Calculated properties

[PBEsol] Cd5S2Se2Te in I-4m2, uniaxially strained by -1.5% along [001] (remark: without LO-TO splitting): highest optical phonon frequency at Γ = 266 cm-1
[PBEsol] rock-salt PbSe in Fm-3m, +0.8% uniaxial strain along [110] (remark: without LO-TO splitting): highest optical phonon frequency at Γ = 50 cm-1; vs lab value: unstrained PbSe (NaCl type, Fm-3m): zone-centre TO phonon = 44 cm⁻¹ (77 K)
[PBE] potassium strontium bromide KSrBr3 in P4/mbm (remark: without LO-TO splitting): highest optical phonon frequency at Γ = 165 cm-1
[PBEsol] barium zirconium titanium oxide Ba2ZrTiO6 in Fm-3m, (001)-plane biaxial strain: -2% (remark: without LO-TO splitting): highest optical phonon frequency at Γ = 823 cm-1
[PBE] CsCl-type ruthenium aluminide (remark: without LO-TO splitting): highest optical phonon frequency at Γ = 309 cm-1
[r²SCAN] barium titanium lead oxide Ba2TiPbO6 in P4/mmm (remark: without LO-TO splitting): highest optical phonon frequency at Γ = 689 cm-1
[PBEsol] layered LiCoO2 in R-3m (remark: without LO-TO splitting): highest optical phonon frequency at Γ = 587 cm-1; vs lab value: highest zone-centre phonon = 595 cm⁻¹ (rhombohedral layered, Raman spectroscopy)
[PET-MAD-S 1.6 (machine-learned potential)] indium gallium aluminum arsenide InGaAlAs3 in P3m1 (remark: without LO-TO splitting): highest optical phonon frequency at Γ = 364 cm-1
[MACE-MPA-0 (machine-learned potential)] NbGa3 in I4/mmm, at 5 GPa (remark: without LO-TO splitting): highest optical phonon frequency at Γ = 258 cm-1
[PET-OMat-S (machine-learned potential)] hafnium titanium silicide HfTiSi4 in Amm2 (remark: without LO-TO splitting): highest optical phonon frequency at Γ = 434 cm-1
[SevenNet-0 (machine-learned potential)] VPtNi intermetallic in C2/c (remark: without LO-TO splitting): highest optical phonon frequency at Γ = 245 cm-1
[PBE] L10 TiGa in P4/mmm (remark: without LO-TO splitting): highest optical phonon frequency at Γ = 259 cm-1
[LDA] diamond-cubic germanium (remark: without LO-TO splitting): highest optical phonon frequency at Γ = 296 cm-1; vs lab value: highest zone-centre phonon = 300.7 cm⁻¹ (diamond, single crystal, 298 K, Raman scattering)
[r²SCAN] barium gallium hydride BaGa2H2 in P-3m1, +3% strain along [0001], no Poisson relaxation (remark: without LO-TO splitting): highest optical phonon frequency at Γ = 1462 cm-1
[MACE-MPA-0 (machine-learned potential)] Ta3Te2 in Aem2 (remark: without LO-TO splitting): highest optical phonon frequency at Γ = 197 cm-1
[MACE-MPA-0+D3(BJ) (machine-learned potential)] GeZr3O8 in C222 (remark: without LO-TO splitting): highest optical phonon frequency at Γ = 772 cm-1